Simulation summary

LaYCl₃ (lanthanum yttrium chloride) [C2/m] by HSEsol → volume 28.0 Å³/atom
Mn-Ni-Ru-Pt compound MnNi₄RuPt₂ [I4/mmm] by DFT-r2SCAN → volume 12.7 Å³/atom
Li2AuO2 [I4/mmm] by DFT-r2SCAN → volume 10.3 Å³/atom
LiCeOs₂B₈ (lithium cerium osmium boride) [Amm2] by DFT-r2SCAN → volume 10.0 Å³/atom
zinc-blende PdH by DFT-r2SCAN → volume 9.4 Å³/atom; vs expt.: PdH (Fm-3m): volume 8.12 Å³/atom (diffraction)
Cs3Sn2I9 [P3m1] by r²SCAN+rVV10 → volume 44.0 Å³/atom
Al3BO6 [Pmn21] by r²SCAN+U → volume 8.4 Å³/atom
NiPS [C2/c] by DFT-r2SCAN → volume 16.3 Å³/atom; vs expt.: NiPS (P213): volume 14.16 Å³/atom (diffraction)
Zr₂CrFeGe₂ (zirconium chromium iron germanide) [P2₁/m] by DFT-r2SCAN → volume 16.7 Å³/atom
K-Cd-Pb compound K₂CdPb [Cmcm] by DFT-r2SCAN → volume 38.8 Å³/atom; vs expt.: K2CdPb (Ama2): volume 38.04 Å³/atom (diffraction)
B3 Ca3 N6 Sr2 [Fmmm] by r²SCAN+rVV10 → volume 14.7 Å³/atom
Mn-Cu-Ga compound MnCuGa [P6₃/mmc] by DFT-r2SCAN → volume 13.8 Å³/atom
B1 Cu1 S2 [Pmc2₁] by r²SCANh → volume 14.1 Å³/atom
Gd-Cu-Ag compound GdCu₄Ag [F4̄3m] by DFT-r2SCAN → volume 15.0 Å³/atom
Sc₃PbN (scandium lead nitride) [Pm3̄m] by DFT-PBE → volume 18.1 Å³/atom
UO₃ (uranium oxide) [P2/m] by r²SCAN+rVV10 → volume 15.7 Å³/atom; vs expt.: UO3 (Pm-3m): volume 17.82 Å³/atom (diffraction)
Zr4Ta3C5H4 [P-3m1] by DFT-PBE → volume 10.8 Å³/atom
ZrI₂ (zirconium iodide) [R3m] by r²SCAN+rVV10 → volume 30.9 Å³/atom; vs expt.: ZrI2 (P21/m): volume 31.61 Å³/atom (diffraction)
LiMnF₄ (lithium manganese fluoride) [I4₁md] by r²SCAN+U → volume 11.1 Å³/atom
LaCuO₃ (lanthanum copper oxide) [Pm3̄m] by DFT-r2SCAN → volume 11.3 Å³/atom; vs expt.: LaCuO3 (P4/mmm): volume 11.59 Å³/atom (diffraction)
MgZr2OsCu2 [P-3m1] by DFT-r2SCAN → volume 16.6 Å³/atom
CsSc₂F₇ (cesium scandium fluoride) [P4/mmm] by DFT-r2SCAN → volume 17.6 Å³/atom
Pd₅HgSe (palladium mercury selenide) [P4/mmm] by DFT-PBE → volume 17.0 Å³/atom
Nb1 P1 S1 [Immm] by DFT-PBE → volume 16.4 Å³/atom; vs expt.: volume 16.08 Å³/atom (diffraction)
LiPa3Sb5 [P63/mcm], no spin by r²SCAN+rVV10 → volume 24.7 Å³/atom
RbCr₂RuO₈ (rubidium chromium ruthenium oxide) [C2/m] by DFT-r2SCAN → volume 15.8 Å³/atom
NaOH·3H₂O [P6₃] by r²SCAN+rVV10 → volume 8.1 Å³/atom
Cu₃O₄ (copper oxide) [Fm3̄m], spin-paired calculation by DFT-r2SCAN → volume 12.5 Å³/atom
Rb₂CaFeF₆ (rubidium calcium iron fluoride) [Immm] by r²SCAN+U → volume 16.0 Å³/atom
Tl₂ZrF₆ (thallium zirconium fluoride) [P3̄m1] by DFT-r2SCAN → volume 17.3 Å³/atom
Br2 Cs2 I4 Pd1 [I4/mmm] by DFT-r2SCAN → volume 40.1 Å³/atom
Lu1 O6 Pb2 Sb1 [R3̄] by DFT-r2SCAN → volume 14.0 Å³/atom